{"compound": "HNb2Te4", "space_group": "R3m", "method": "GGA-PBE", "V/N [Å³ per atom]": 24.8}
{"compound": "ordered CaGa0.5Al0.5Si", "space_group": "Imm2", "method": "isotropic Eliashberg theory in PBEsol", "T_c (isotropic Migdal–Eliashberg) [K]": 6.3}
{"compound": "AlCuGaIr", "space_group": "Cmme", "method": "r²SCAN", "calculated band gap [eV]": 0.00}
{"compound": "RbClO4", "space_group": "Pnma", "method": "r²SCAN", "formation energy from the elements [eV/atom]": -0.73, "measured": "formation enthalpy -437.2 kJ/mol (298.15 K, evaluated thermochemical table)"}